Lattice constant a, by material and method

double perovskite Cs2NaScBr6
- calculated, r²SCAN: 11.1 Å
- calculated, HSE: 11.19 Å
- expt.: 11.07 Å (elpasolite (cubic K2NaAlF6 type), powder X-ray diffraction)

K4OBr2 (I4/mmm)
- calculated, r²SCAN: 5.146 Å
- calculated, HSE: 5.18 Å
- calculated, GGA-PBEsol: 5.129 Å
- expt.: 5.145 Å (diffraction)

LiCa4B3N6 (Im-3m)
- calculated, GGA-PBEsol: 7.045 Å
- calculated, r²SCAN: 7.085 Å
- calculated, HSE: 7.1 Å
- expt.: 7.115 Å (X-ray diffraction)

BC8 Si
- calculated, GGA-PBE: 6.66 Å
- calculated, r²SCAN: 6.643 Å
- calculated, LDA: 6.574 Å
- calculated, GGA-PBEsol: 6.606 Å
- expt.: 6.64 Å (BC8, phase formed at high pressure)